Computed values

GAM gives La₅SeP₄ (R3̄m) an electronic density of states near the Fermi level (within about 0.2 eV) of 0.440 states/eV per atom.

PBEsol gives Cd2GeSiN4 (I-42m) a calculated E_g (direct) of 0.688 eV.

r²SCAN+SOC predicts that FeIr₄Cd₃ (P4/mmm) has an electronic density of states near the Fermi level (within about 0.2 eV) of 0.672 states/eV per atom, a largest single-site spin moment (m_max) of 3.408 μB and a largest single-atom μ_orb (magnitude) of 0.101 μB.

PBEsol gives CsFe₂P₂ (I4/mmm) an elastic constant C33 of 72.77 GPa, an elastic constant C44 of 28.20 GPa, a Hill-averaged Poisson ratio of 0.233, a v_L (polycrystal) of 4.601 km s⁻¹, an aggregate shear-wave velocity V_S of 2.715 km s⁻¹ and a Debye temperature from elastic constants of 331.7 K.

PBEsol predicts that Ti₂Co₂Al (Immm) has a Debye temperature from elastic constants of 447.0 K.

PBEsol predicts that HfZrMo4O16 (C2/m) (+1% uniaxial strain along [100]) has a unit-cell parameter a of 14.84 Å, a length of lattice vector b of 5.956 Å, a unit-cell edge length c of 9.796 Å, a density of 4.167 g/cm³, a mean distance to the closest neighbouring atom of 1.793 Å and a smallest first-neighbour distance of zirconium of 2.068 Å.

r2SCAN predicts that N-diniobium pentoxide (C2/m) (-3.6% (001) biaxial strain) (remark: doubtful: the cell isn't fully relaxed) has a V/N of 13.3 Å3/atom. Experimentally, unstrained Nb2O5 (C2/c) has a volume of 11.91 Å³/atom (diffraction).

optB88-vdW gives TaVSi₆C₈ (Pm) (uniaxial strain ε = +3% along [100]) an electronic density of states near the Fermi level (within about 0.4 eV) of 0.241 states/eV per atom, a degree of spin polarisation around E_F of 2.74 % and a largest single-site spin moment (m_max) of 0.546 μB.

HSE06 predicts that CsRbO₈BrCl (R3m) has a V/N of 20.0 Å3/atom.

PBEsol gives BaKBiTe₃ (P2₁/m) an effective mass of electrons of 0.27 mₑ.

mBEEF predicts that LiAlSnPbO₆ (R3) (remark: doubtful) has a direction-averaged hole mass m_h (harmonic mean) of 2.490 mₑ.

PBEsol gives zinc metasilicate (ZnSiO₃) (Pnma) a V/N of 8.3 Å3/atom. Experiment gives ZnSiO3 (C2/c) a volume of 11.05 Å³/atom (diffraction).